{"compound": "Cs2 O1", "space_group": "Fd-3m", "method": "r2SCAN+rVV10", "calculated Eg [eV]": 1.52, "experiment": "Cs2 O1 (R-3m): band gap 2.0 eV (approximate)"}
{"compound": "Li2 Mg1 O4 Zr1", "space_group": "I-4m2", "method": "HSE06", "calculated Eg [eV]": 4.71}
{"compound": "Ag1 Al1 S2", "space_group": "Pna21", "method": "HSE06", "calculated Eg [eV]": 3.31, "experiment": "Ag1 Al1 S2 (I-42d): band gap 3.13 eV (single crystal, room-temperature gap)"}
{"compound": "S3 Sc2", "space_group": "Fddd", "method": "HSE06", "calculated Eg [eV]": 1.99, "experiment": "band gap 2.53 eV (powder, diffuse reflection spectroscopy)"}
{"compound": "PdGe23N32", "space_group": "R-3m", "method": "r2SCANh", "calculated Eg [eV]": 3.36}
{"compound": "ordered InTe0.25Se0.75", "space_group": "P3m1", "method": "HSE06", "calculated Eg [eV]": 0.76}
{"compound": "C4 Cs2 N4 Ni1", "space_group": "C2/m", "method": "HSE06", "calculated Eg [eV]": 5.05}
{"compound": "ordered Sb2Te0.5Se2.5", "space_group": "C2/m", "method": "HSE06", "calculated Eg [eV]": 0.37}
{"compound": "Al1 O4 Ta1", "space_group": "C2/m", "method": "r2SCAN", "calculated Eg [eV]": 4.67}
{"compound": "orthorhombic NaTaO3", "space_group": "Pnma", "method": "HSE06", "calculated Eg [eV]": 4.23, "experiment": "band gap 4.1 eV (orthorhombic, direct)"}
{"compound": "Al2 Ca1 Li2 Mg1 N4", "space_group": "Pc", "method": "DD-r2SCANH", "calculated Eg [eV]": 5.29}
{"compound": "C4 Cr1 Ti3", "space_group": "P63/mmc", "method": "PBEsol", "calculated Eg [eV]": 0.00}
{"compound": "InN", "space_group": "P42/mnm", "method": "HSE06", "calculated Eg [eV]": 0.78, "experiment": "InN (P63mc): band gap 0.67 eV (direct)"}
{"compound": "Tl3W2O8", "space_group": "R-3m", "method": "HSE06", "calculated Eg [eV]": 0.96}
{"compound": "Ge10 Rh4 Y5", "space_group": "P4/mbm", "method": "r2SCAN", "calculated Eg [eV]": 0.00, "experiment": "band gap 0 eV (tP38 (Co4Sc5Si10 type), a metal, no gap)"}
{"compound": "O8 W2 Zr1", "space_group": "P21/m", "method": "HSE06", "calculated Eg [eV]": 2.86, "experiment": "O8 W2 Zr1 (P213): band gap 4.0 eV"}